Simulation summary

Task: estimate the r²SCAN result for ordered Zn0.75Hg0.25S0.25Se0.25Te0.5 (space group Cm).
Answer: enthalpy of formation -0.6 eV atom⁻¹

Task: estimate the LDA result for Ru2CO (space group R3m).
Answer: calculated E_gap 0.0 eV

Q: What does r²SCAN+D3(BJ) give for Zr3PtSe8 (space group P-3m1) (remark: without LO-TO splitting)?
A: The highest-frequency Γ mode without LO–TO splitting is 269 cm⁻¹.

Task: estimate the MACE-MPA-0 (machine-learned potential) result for Mg5S3SeTe (space group R3m).
Answer: single-crystal elastic constant C44 13.16 GPa, Poisson's ratio (Voigt–Reuss–Hill average) 0.353, polycrystalline longitudinal sound velocity 5.117 km s⁻¹, transverse wave speed cT in a polycrystalline solid 2.437 km s⁻¹ and Debye temperature ΘD from the average sound velocity 275.0 K

Task: estimate the r²SCAN result for Mg4Pt3AuGa2 (space group C2) (biaxially strained by +1% in the (001) plane).
Answer: longest Mg–neighbour distance in the first coordination sphere 3.303 Å and (001) out-of-plane strain -0.956 %

Q: What does GGA-PBEsol give for CuAl (space group Pmmm) (lattice parameters set to PtAl values) (remark: doubtful)?
A: The mean Fermi speed is 8.708 10⁵ m/s.

Task: estimate the r²SCAN+rVV10 result for full-Heusler MnNi2Al.
Answer: density of states within about 0.2 eV of the Fermi energy 0.665 states/eV per atom, mean Fermi speed 4.366 10⁵ m/s, electron spin polarization in an energy window around EF -50.15 % and maximum spin magnetic moment on a single atom 3.724 μ_B

Task: estimate the r²SCAN result for SrCu2Sn2 (space group C2/m) (-1% uniaxial strain parallel to [001]).
Answer: density of states within about 0.2 eV of the Fermi energy 0.395 states/eV per atom, strain energy 0.617 meV atom⁻¹ and uniaxial stress (+ tensile, − compressive) -0.861 GPa

Q: What does GGA-PBEsol give for ordered Zn0.25Cd0.75Te (space group P3m1)?
A: The electron effective mass is 0.07 m_0.

Task: estimate the HSE result for In2Ga2N3As (space group Pmm2) (lattice parameters set to In2Al2N3As values).
Answer: wavenumber of the lowest-lying optical phonon at the Brillouin zone centre (negative if imaginary) 56.22 cm⁻¹

Task: estimate the r²SCAN result for Ba2SrTl2AsP3 (space group Cm).
Answer: average distance from the Tl site to its 4 nearest neighbors 2.886 Å

Task: estimate the PET-OMAD-S (machine-learned potential) result for ordered PbS0.2Se0.4Te0.4 (space group R3m).
Answer: wavenumber of the lowest-lying optical phonon at the Brillouin zone centre (negative if imaginary) 29.45 cm⁻¹, mean κ_lat (T = 300 K) 0.975 W/mK, lattice contribution to the thermal conductivity normal to the c axis at 300 K 0.941 W/mK, c-axis lattice thermal conductivity at 300 K 1.043 W/mK and orientation-averaged phonon thermal conductivity at 300 K for isotopically pure material 0.976 W/mK

Q: What does r²SCAN give for K2HgSiSSe3 (space group Cm)?
A: The mean atomic volume is 28 A^3/atom.

Task: estimate the GGA-PBEsol result for Hf3Zn2Ga (space group P-3m1).
Answer: mean atomic volume 17 A^3/atom

Q: What does GGA-PBEsol give for BaIr2Cu (space group R3m)?
A: The mean atomic volume is 22 A^3/atom.

Q: What does GGA-PBEsol give for Mg2ZrO4 (space group C2/m) (remark: without LO-TO splitting)?
A: The highest-frequency Γ mode without LO–TO splitting is 709 cm⁻¹.

Task: estimate the LDA result for AlSbSiS (space group P3m1) (remark: doubtful: it includes the strain energy of another functional's geometry).
Answer: enthalpy of formation -0.4 eV atom⁻¹

Task: estimate the DD-RSH-CAM result for LiSrSb (space group P63/mmc).
Answer: energy at which optical absorption first reaches 10 per micrometre 2.439 eV, power reflection coefficient at 589 nm 31.79 %, optical constant n at 589 nm 3.566, extinction coefficient k at 589 nm 0.252, optical constant n at 193 nm 1.151 and extinction coefficient k at 193 nm 1.941

Q: What does BLYP give for Rb2K2HgP2 (space group R-3m)?
A: The calculated minimum vertical band gap is 0.864 eV.

Task: estimate the GGA-PBEsol result for NaRhS2 (space group P-3m1).
Answer: directional harmonic mean hole mass ⟨1/mh*⟩⁻¹ 1.287 m_0, G_Hill 37.22 GPa, Young's modulus (Voigt–Reuss–Hill average) 95.53 GPa, single-crystal elastic constant C11 153.7 GPa and single-crystal elastic constant C12 57.11 GPa

Q: What does WC give for D019 Ni3In (-1.6% uniaxial strain parallel to [1-100])?
A: The calculated E_gap is 0.0 eV.
In experiments on unstrained Ni3In (P63/mmc), the band gap is 0 eV (a metal, no gap).

Q: What does HSE give for Ni3Zn (space group P4/mmm)?
A: The magnetization M is 0.4 Bohr magnetons per atom.

Task: estimate the GGA-PBEsol result for AgCuHgSiS4 (space group I-4).
Answer: mean atomic volume 20 A^3/atom

Task: estimate the PBEsol+DMFT result for MgMo2O4 (space group Fd-3m).
Answer: largest persistent d-electron local moment in the paramagnet 0.448 μ_B and largest instantaneous d-shell moment m_inst 1.779 μ_B